Calculated properties

tetragonal scandium orthotantalate in I4₁md, No. 109, v_O⁰ (next to 2 Sc and 1 Ta), 36-atom supercell, referenced to the pure elements
functional: DFT-PBE
formation enthalpy: 6.56 eV

HfZrSe3Te in Pm
functional: PBE+D3(BJ)
average interlayer distance d: 6.261 Å

monoclinic Si₃CO₈ in C2, No. 5
functional: MACE-MPA-0 (machine-learned potential)
E_f: -2.43 eV atom⁻¹

rhombohedral GeBi₂Te₄ in R3̄m, No. 166, 2D sheet, 2 monolayers
functional: rev-vdW-DF2
electron effective mass m*: 0.10 m_e

monoclinic InAl₄P₃As₂(0 1 0) surface in Cm, No. 8, 6.0 Å thick film
functional: DFT-PBE
ionisation energy: 5.43 eV

SiSn in R3m, Ga substituting for Si (site 5 of 5), 6.67% Ga
functional: DFT-PBE
average DOS within approximately ±0.4 eV of the Fermi level: 0.188 states/eV per atom

trirutile-type magnesium ditantalate, v_Mg⁰, 36-atom supercell, referenced to the pure elements
functional: DFT-PBEsol
formation enthalpy: 9.09 eV

orthorhombic AgTlTe in Pnma, No. 62
functional: DFT-PBE
E_f: -0.21 eV atom⁻¹
measured: formation enthalpy = -64 kJ/mol (at 298 K, by electromotive force measurements)